rock-salt AsIn, neutral Fe interstitial (Feᵢ), 32-atom supercell by PBEsol -> average DOS within approximately ±0.4 eV of the Fermi level 0.510 states/eV per atom, spin polarization around the Fermi energy -0.23 %, net magnetic moment of the simulation cell (spin only) 1.532 Bohr magnetons, maximum local spin moment 1.117 Bohr magnetons
α-GeSe [Pnma], Bi substituting for Se, 1 in 16 by r²SCAN (remark: doubtful: it includes the strain energy of another functional's geometry) -> substitutional energy 1.87 eV
MgZn3O4 [P21/m], (010) surface, 6.0 Å film by LDA -> calculated band gap E_g 0.63 eV [experimental value: Mg0.25Zn0.75O (alloy, wurtzite, P63mc): band gap = 3.8 eV (film, 300 K, optical absorption)]
SrGa2Al6 [P4/mmm], Si substituting for Al (site 2 of 3), 1 in 24 by HSE06 -> average DOS within approximately ±0.4 eV of the Fermi level 0.377 states/eV per atom